Calculated properties

Within PBEsol, BaRu2As2 (I4/mmm) (at 20 GPa) is found to have a calculated band-gap energy of 0.00 eV.

Ga$_{3}$NPAs (P3m1) ((11$\bar{2}$0) in-plane biaxial strain of -1.2%) was studied in PBEsol, where its mean atomic volume equals 17.9 Å³/atom.

Al4PAs2Sb (Amm2) was studied in LDA, where its enthalpy of formation equals -0.38 eV/atom.

zeta-dimanganese nitride (ε_[001] = -1.2%, uniaxial) was studied in PBE, where its calculated band-gap energy equals 0.00 eV.

Within PBE, TlAg3Se2 (C2/m) is found to have a harmonic mean of the directional hole effective masses of 0.297 m0.

Within PBEsol, CsCl-type AlIr (at 6 gigapascals) is found to have a DOS within ~0.2 eV of E$_{F}$ of 0.248 states/eV per atom and a ⟨v$_{F}$⟩ of 4.835 10⁵ m/s.

Hg$_{3}$S$_{2}$Se (Imm2) (using the Cd$_{3}$S$_{2}$Se cell parameters) was studied in PBEsol, where its bulk modulus B$_{0}$ equals 65 GPa.

D019 Ti3Sn (P63/mmc) was studied in WC, where its DOS within ~0.2 eV of E$_{F}$ equals 1.030 states/eV per atom.

ordered HgS$_{0.5}$Se$_{0.5}$ (P3m1) (ε_[0001] = +1.5%, uniaxial) was studied in PBE, where its mean atomic volume equals 29.0 Å³/atom.

hexagonal chromium disilicide (+2.4% strain along [0001], no Poisson relaxation) was studied in PBEsol, where its m$_{e}$* equals 0.80 m0. Experiment gives unstrained CrSi2 (C40, P6222) an electron mass of 20.2 m_e (density-of-states).

SnHf$_{2}$Cd$_{3}$O$_{9}$ (P3m1) (using the Pb$_{3}$Hf$_{2}$SnO$_{9}$ cell parameters) was studied in PBEsol, where its mean nearest-neighbour (NN) spacing equals 2.081 Å and its average Cd-site bond length (3 nearest neighbors) equals 2.323 Å.

Within PBEsol, Ga2InBi3 (P-3m1) is found to have a unit-cell parameter a of 5.378 Å, a lattice parameter c of 6.268 Å, a crystal density of 9.319 g/cc and a mean nearest-neighbour (NN) spacing of 3.129 Å.

NbTiN$_{2}$ (P$\bar{6}$m2) was studied in PBE, where its mean atomic volume equals 10.2 Å³/atom.

cadmium sulfide (P6$_{3}$mc) (using the CdSe cell parameters) was studied in PBE, where its elastic stiffness constant C$_{33}$ equals 55.75 GPa, its elastic stiffness constant C$_{44}$ equals 16.14 GPa, its VRH Poisson's ratio equals 0.230, its longitudinal sound velocity v$_{l}$ (polycrystalline) equals 3.579 km s⁻¹, its isotropic aggregate V$_{S}$ equals 2.119 km s⁻¹ and its Debye temperature (elastic) equals 224.7 K. As measured, unstrained CdS (P63mc) has a C44 of 15 GPa, a Poisson's ratio of 0.364 (isotropic average of measured elastic constants) and a Debye temperature of 219 K. As measured, unstrained CdS (hexagonal, class 6mm, P63mc) has a C33 of 93.8 GPa. As measured, unstrained CdS (wurtzite, P63mc) has a longitudinal speed of sound of 4.24 km/s and a transverse speed of sound of 1.84 km/s.

tellurium-I (ε_[11$\bar{2}$0] = -1.5%, uniaxial) was studied in PET-OMAD-S (machine-learned potential), where its lowest Γ-point phonon frequency excluding acoustic modes (imaginary reported as negative) equals 66.78 cm-1.

HgB$_{2}$TiO$_{6}$ (R$\bar{3}$) ((0001) in-plane biaxial strain of -1.5%) was studied in PBEsol+U, where its calculated min. direct gap equals 2.521 eV.